First-principles data

Compound & Symmetry & Case & Method & Remark & Result & expt. \\
\hline
cubic CdFrCl₃ & Pm3̄m & neutral francium-site vacancy, pure-element reservoirs, 40-atom supercell & r2SCAN+D3(BJ) & - & defect formation energy 6.28 eV & - \\
Zr8C3N2 & C2/m & (110) surface, 5.6 Å film & HSE06 & - & workfunction 3.19 eV & - \\
orthorhombic Pt₅Mn & Cmmm & - & PET-OMat-S (machine-learned potential) & - & minimum optical phonon frequency ω_min at the Γ point (imaginary modes negative) 88.86 cm^-1 & - \\
hexagonal Ir₃V & P6₃/mmc & (101̄0)-oriented surface, 9.4 Å thick film & HSE06 & doubtful: it includes the strain energy of another functional's geometry & surface energy σ 3.25 J/m2 & - \\
AlCo₃Sc₂ & - & thin (101̄0)-oriented layer, film thickness ~9 Å, plane indexed on the ordered lattice, Fe replacing the outermost Co atoms & LDA & - & near-Fermi-level density of states (DOS, window half-width ≈ 0.2 eV) 1.032 states/eV per atom; electron spin polarization in an energy window around E_F -14.20 %; max. atomic spin moment m_s 2.376 μ_B & - \\
orthorhombic In₂Cu₃Pd₃ & Pmmm & platinum incorporated on the palladium sublattice (site 2 of 3), 1-in-12 replacement & PBEsol & - & near-Fermi-level density of states (DOS, window half-width ≈ 0.4 eV) 0.309 states/eV per atom & - \\
orthorhombic Cu₂GeSSe₂ & Imm2 & (100)-oriented surface, 11.7 Å thick film & r²SCAN & doubtful: it includes the strain energy of another functional's geometry & surface energy σ 0.36 J/m2 & - \\
Hg2Ge2P3As & C2 & Si substituting for P (site 2 of 2), 1 in 12 & r2SCAN+rVV10 & - & theoretical energy gap between occupied and unoccupied states 0.000 eV & - \\
monoclinic Ga₄P₂NSb & Cm & - & vdW-DF2 & - & near-Fermi-level density of states (DOS, window half-width ≈ 0.4 eV) 0.122 states/eV per atom & - \\
tetragonal CuPt₂Co & P4/mmm & - & EAM (force field) & - & Voigt–Reuss–Hill shear modulus 59.68 GPa; VRH Young's modulus 163.8 GPa; C11 311.5 GPa; C12 147.7 GPa; C13 193.1 GPa; C33 239.4 GPa & - \\
cubic HfSi & Fm3̄m & - & r2SCAN-L & - & average volume per atom 19.1 Å³/atom & HfSi (Pnma): volume = 16.97 Å³/atom (diffraction) \\
tetragonal Ni₂Y₂O₅ & P4₂/m & - & HSE06 & - & average volume per atom 11.3 Å³/atom & - \\
rhombohedral AlZr₆O & R3̄ & (112̄0)-oriented surface, 12.5 Å thick film & HISS & - & workfunction 3.67 eV & - \\
MnFe2Ni2 & R-3m & - & HISS & - & near-Fermi-level density of states (DOS, window half-width ≈ 0.2 eV) 0.228 states/eV per atom; electron spin polarization in an energy window around E_F 0.07 %; max. atomic spin moment m_s 4.133 μ_B & - \\
monoclinic ZrTe₃ & P2₁/m & - & LDA & - & near-Fermi-level density of states (DOS, window half-width ≈ 0.4 eV) 0.327 states/eV per atom & - \\
Pd2F5 & P-1 & O substituting for F (site 2 of 3), 1 in 20 & r²SCAN & doubtful: it includes the strain energy of another functional's geometry & substitution energy E_sub 1.80 eV & - \\
triclinic CaSb₂F₁₂ & P1̄ & 2D form, N = 2 layers & HSE06+D3 & - & average nearest-neighbour interatomic distance 1.920 Å; geometric thickness (center to center of the outermost atoms) 16.25 Å; mean interlayer distance 8.661 Å & - \\
Sc5Te3 & P-31m & - & PBEsol & - & near-Fermi-level density of states (DOS, window half-width ≈ 0.4 eV) 0.861 states/eV per atom & - \\
Co4Ga3Al & P4/mmm & (110) surface, 8.0 Å film & LDA & - & near-Fermi-level density of states (DOS, window half-width ≈ 0.2 eV) 0.794 states/eV per atom & - \\
orthorhombic Mo₆Nb₅Ti & Immm & neutral molybdenum-site vacancy (next to 6 Nb and 2 Ti), pure-element reservoirs, 24-atom supercell & PBEsol & - & defect formation energy 2.94 eV & - \\
monoclinic Pd₂Sr₃Ge₄ & C2/m & (001)-oriented surface, 17.5 Å thick film & HSE06 & - & workfunction 3.38 eV & - \\
CdSiP2 & I-42d & (110) surface, 14.0 Å film & r2SCAN+D4 & - & theoretical minimum direct band gap 1.422 eV & bulk CdSiP2 (chalcopyrite, I-42d): smallest direct gap = 2.75 eV (300 K, A, B, C transitions unresolved, electroreflectance) \\
monoclinic WZnCd₂O₆ & P2₁/c & (010)-oriented surface, 8.2 Å thick film & HSE06 & - & theoretical minimum direct band gap 3.606 eV & - \\
Bi2Ti4O11 & C2/m & V substituting for Ti (site 2 of 2), 1 in 8 & DD-PBE0 & - & theoretical energy gap between occupied and unoccupied states 2.282 eV; total magnetic moment per cell 1 μ_B; max. atomic spin moment m_s 0.731 μ_B & - \\
orthorhombic MoW₂Ta & Pmmm & neutral tungsten-site vacancy (next to 4 Mo and 4 W), supercell size: 32 atoms & BEEF-vdW & - & near-Fermi-level density of states (DOS, window half-width ≈ 0.4 eV) 0.608 states/eV per atom & - \\
Pd3AsSe & C2/m & - & r²SCAN & - & formation energy per atom -0.28 eV per atom & - \\
tetragonal Zn₃La₂Ca & P4/mmm & neutral zinc on the lanthanum site, supercell size: 24 atoms & r²SCAN & - & near-Fermi-level density of states (DOS, window half-width ≈ 0.4 eV) 0.754 states/eV per atom & - \\
trigonal Ni₇CoNb₄ & P3̄m1 & - & PBEsol & - & near-Fermi-level density of states (DOS, window half-width ≈ 0.4 eV) 1.387 states/eV per atom; mixing energy relative to NbCo₂ and NbNi₂ in the P63/mmc structure 9.205 meV atom⁻¹ & - \\
orthorhombic Ag₃ZnCd₆Sr & Amm2 & - & r²SCAN & - & calculated density 7.886 g/cm^3; average nearest-neighbour interatomic distance 2.825 Å; unit-cell parameter a 4.557 Å; lattice parameter b 7.938 Å; unit-cell edge length c 13.40 Å; average bond length from Zn to its 8 closest atoms 2.839 Å & - \\
Hf2TiS4Se2 & P-3m1 & Br substituting for Se, 1 in 8 & mBEEF & doubtful: it includes the strain energy of another functional's geometry & substitution energy E_sub -0.02 eV & - \\
tetragonal NbTaVC₃ & I4mm & (110)-oriented surface, 6.5 Å thick film & r²SCAN & - & workfunction 3.60 eV & - \\
L12 Cu₃Au & - & platinum incorporated on the gold sublattice, 1-in-8 replacement & LDA & doubtful: it includes the strain energy of another functional's geometry & substitution energy E_sub -0.61 eV & - \\